SrB4O7 in Pnma
functional: G0W0 with the Bethe-Salpeter equation (from r2SCAN)
remark: estimated for the indirect exciton, with the direct one at 9.59 eV
theoretical G0W0+BSE optical gap: 9.37 eV
expt.: SrB4O7 (orthorhombic Pmn21): optical gap 10.33 eV (optical absorption edge)